Simulation summary

* SnCuScMg in F-43m, no. 216: SOGGA11 ΔHf -0.4 eV atom⁻¹
* AgTi6Sb2 in P-62m, no. 189: rMS-RPBEl ΔHf -0.3 eV atom⁻¹
* Ba3B2Hf3O12 in P-62m, no. 189: GGA-PBEsol (remark: doubtful: two programs disagree under PBEsol) ΔHf -3.2 eV atom⁻¹
* SnFeMn2 in F-43m, no. 216: MS-B86bl (remark: doubtful: it includes the strain energy of another functional's geometry) ΔHf 0.1 eV atom⁻¹
* AlPt3 in I4/mcm, no. 140: optB86b-vdW ΔHf -0.7 eV atom⁻¹; vs experimental value: AlPt3 (P4/mbm): formation enthalpy = -280 kJ/mol (quoted from the de Boer 1988 and Pretorius 1991 compilations)
* TaMo3 in Cmcm: HSE ΔHf -0.1 eV atom⁻¹
* Al2InPAs2 in Immm, no. 71: LDA ΔHf -0.2 eV atom⁻¹
* Al3InPSb3 in R3m, no. 160: GGA-PBEsol ΔHf -0.2 eV atom⁻¹
* Sn4AuPd in P4/mmm, no. 123: HSE ΔHf -0.2 eV atom⁻¹
* HfTiO4 in P21/m: GGA-PBEsol ΔHf -3.4 eV atom⁻¹; vs experimental value: HfTiO4 (orthorhombic alpha-PbO2 type, disordered, Pbcn): formation enthalpy = -2034 kJ/mol (powder, 298 K, oxide-melt solution calorimetry with tabulated oxide enthalpies)
* potassium aurate(III) in C2/m, no. 12: RPA@r2SCAN ΔHf -0.8 eV atom⁻¹
* InVZrC in P-3m1, no. 164: GGA-PBEsol ΔHf -0.6 eV atom⁻¹
* Cd5SSe2Te2 in I4mm: SCAN (remark: doubtful: it includes the strain energy of another functional's geometry) ΔHf -0.5 eV atom⁻¹
* CuTa in Cmcm, no. 63: r2SCAN+rVV10 ΔHf 0.1 eV atom⁻¹
* GeBi2Se4 in R3m, no. 160: r²SCAN (remark: doubtful: it includes the strain energy of another functional's geometry) ΔHf -0.3 eV atom⁻¹
* InNi5 in P-62m, no. 189: SevenNet-0 (machine-learned potential) ΔHf 0.0 eV atom⁻¹
* ScAsSe3 in P21/m, no. 11: HSE ΔHf -1.0 eV atom⁻¹
* potassium ozonide in P21, no. 4: MACE-MPA-0 (machine-learned potential) (remark: doubtful: it relaxed to a cell whose proportions differ from the given one's by over 8%) ΔHf -0.8 eV atom⁻¹; vs experimental value: KO3 (I4/mcm): formation enthalpy = -260.2 kJ/mol (298 K)
* NbRhCu in I4mm: OFR2 ΔHf -0.2 eV atom⁻¹
* ZnFeY2C in P4/mmm, no. 123: PET-OMat-S (machine-learned potential) ΔHf -0.4 eV atom⁻¹
* CdLi2GeS2Se2 in C2, no. 5: PET-OMAD-S (machine-learned potential) ΔHf -0.8 eV atom⁻¹
* Lu2NS in R3m, no. 160: GGA-PBEsol ΔHf -1.9 eV atom⁻¹
* Zn3Mg2Te5 in I-4m2, no. 119: MACE-MPA-0 (machine-learned potential) ΔHf -0.6 eV atom⁻¹
* TiRhCuSn in F-43m: HSE (remark: doubtful: it includes the strain energy of another functional's geometry) ΔHf -0.6 eV atom⁻¹